First-principles data

HSE06@PBE gives Al6Te2Se3S (Cm) a theoretical lowest direct bandgap of 1.893 eV.
DFT (PBEsol) predicts that a two-dimensional (2D) nanosheet of HfS6Ti (biaxial in-plane strain ε = -2%) has an average nearest-neighbor distance ⟨dNN⟩ of 2.293 Å, a vertical distance between the top and bottom atoms of 5.826 Å, a shortest Ti–neighbor distance in the first coordination shell of 2.470 Å and a maximum first-shell bond length around titanium of 2.587 Å.
DFT (PBEsol) predicts that CaF2-type CoSi2 (+2.4% [111] uniaxial strain, lateral dimensions fixed) has a frequency of the lowest Γ-point optical mode (negative values denote imaginary frequencies) of 317.0 cm^-1.
SevenNet-0+D3(BJ) (machine-learned potential) predicts that trigonal Ga4S2SeTe (P3m1, #156) has an incompressibility of 21 GPa.
SevenNet-l3i5 (machine-learned potential) predicts that α-PbO2-type H2Mg (+2% biaxial (001) strain at constant perpendicular cell length) has a total energy per atom referenced to zero strain of 2.587 meV per atom and a mean in-plane normal stress in the tension-positive convention of 2.004 GPa.
GFN1-xTB (tight binding) predicts that hexagonal AsGa (P6_3/mmc, #194) has an incompressibility of 65 GPa. As measured, AsGa (zincblende, F-43m) has a bulk modulus of 74.8 GPa.
DFT (PBEsol) gives cubic O4SiZr (F-43m, #216) (in the TiSiO4 lattice) a frequency of the lowest Γ-point optical mode (negative values denote imaginary frequencies) of -217.5 cm^-1.
DFT (PBE) gives tetragonal Al2CuRu (P4/mmm, #123) a C13 of 115.8 GPa, a C33 of 227.2 GPa, a C44 of 99.93 GPa, a Poisson's ratio (Voigt–Reuss–Hill average) of 0.275, a longitudinal wave speed cL in a polycrystal of 6.304 km/s and an aggregate shear-wave velocity VS of 3.511 km/s.
r2SCAN+rVV10 gives 2H-PbI2 (P-3m1) (remark: without LO-TO splitting) a highest-frequency Γ mode without LO–TO splitting of 114 cm^-1. In the lab, PbI2 (P-3m1) shows a highest zone-centre phonon of 93.97 cm⁻¹ (film, Raman spectroscopy).
DFT (PBEsol) predicts that scrutinyite-type O2Sn (-1% (010) biaxial strain) has an a-axis length of 4.700 Å, a length of lattice vector b of 5.816 Å, a lattice constant c of 5.202 Å, a ρ of 7.040 g/cm³, an average nearest-neighbor distance ⟨dNN⟩ of 2.037 Å and a shortest O–neighbor distance in the first coordination shell of 2.037 Å. As measured, O2Sn (Pbcn) has a = 4.714, b = 5.727, c = 5.214 Å (powder, X-ray diffraction, on the paper's own axes). As measured, unstrained O2Sn (tetragonal, P42/mnm) has a density of 7 g/cm³.
PBE+D3(BJ) predicts that WVS2Te2 (P3m1) (+1.5% biaxial strain in the (0001) plane) has a theoretical band-gap energy of 0.00 eV.
DFT (PBEsol) predicts that monoclinic Sb2SeTeZr2 (P2_1/m, #11) (at a pressure of 3 GPa) has a cell volume per atom of 22.5 Å^3/atom.
DFT (PBE) gives trigonal Cd2HgS2Se (P3m1, #156) (-0.8% (0001) biaxial strain) a total energy per atom referenced to zero strain of 1.112 meV per atom and a mean in-plane normal stress in the tension-positive convention of -0.679 GPa.
DFT (PBE) gives orthorhombic CrGeTe2 (Pnnm, #58) (+1.6% biaxial (001) strain at constant perpendicular cell length) a theoretical band-gap energy of 0.00 eV.
DFT-LDA predicts that monoclinic HfSi4Ti3 (Pm, #6) ([100]–[010] shear strain: +0.75%) has a N(E) within ~0.4 eV of EF of 0.371 states/eV per atom, a total energy per atom referenced to zero strain of 0.433 meV per atom and a shear stress of 1.242 GPa.
DFT (PBE) gives hexagonal AgCo (P-6m2, #187) a N(E) within ~0.2 eV of EF of 0.983 states/eV per atom, a ⟨vF⟩ of 3.472 10⁵ m/s, a spin polarization P close to the Fermi level of -69.45 % and a largest on-site spin moment of 1.787 Bohr magnetons.
MACE-MPA-0 (machine-learned potential) gives tetragonal CsO2 (at a pressure of 4 GPa) (remark: without LO-TO splitting) a highest-frequency Γ mode without LO–TO splitting of 1201 cm^-1. Experimentally, CsO2 (I4/mmm) at ambient pressure has a highest zone-centre phonon of 1137 cm⁻¹ (300 K, Raman).
DFT (PBE) predicts that monoclinic CoCuNi2 (P2/m, #10) (-3.6% (010) biaxial strain) has a N(E) within ~0.2 eV of EF of 1.280 states/eV per atom, a ⟨vF⟩ of 2.323 10⁵ m/s, a spin polarization P close to the Fermi level of -72.29 % and a largest on-site spin moment of 1.582 Bohr magnetons.
DFT (PBEsol) gives orthorhombic O8Ti3V (Immm, #71) a largest on-site spin moment of 0.835 Bohr magnetons.
DFT (PBEsol) predicts that orthorhombic Ag3AuCu2Sn2 (Amm2, #38) has an a-axis length of 4.595 Å, a length of lattice vector b of 5.923 Å, a lattice constant c of 9.942 Å, a ρ of 10.86 g/cm³, an average nearest-neighbor distance ⟨dNN⟩ of 2.769 Å and a shortest Cu–neighbor distance in the first coordination shell of 2.643 Å.
rigid-ion Morse (force field) predicts that rhombohedral GeMgO6SiZn (R3, #146) (-3% (0001) biaxial strain) has a total energy per atom referenced to zero strain of 28.82 meV per atom and a mean in-plane normal stress in the tension-positive convention of -16.93 GPa.
MACE-MPA-0 (machine-learned potential) predicts that monoclinic GdO6Sc3 (Cm, #8) (remark: without LO-TO splitting) has a highest-frequency Γ mode without LO–TO splitting of 632 cm^-1.
PET-OMat-S (machine-learned potential) gives orthorhombic ZnSiN2 (Pna21) (at 10 GPa) a cell volume per atom of 10.1 Å^3/atom.
PBE+D3(BJ) predicts that monoclinic Pt3Se8Zr (P2/m, #10) has a cell volume per atom of 21.4 Å^3/atom.